How well do first-principles methods describe C4H3F2N (Pbca)?

Volume. Calculations give 10.02 Å³/atom with rVV10, 11.06 Å³/atom with PET-OMat-S+D3(BJ) (machine-learned potential), 9.724 Å³/atom with vdW-DF3-opt1 and 9.175 Å³/atom with DFT-LDA. Measurements give 10.40 Å³/atom (120 K, diffraction).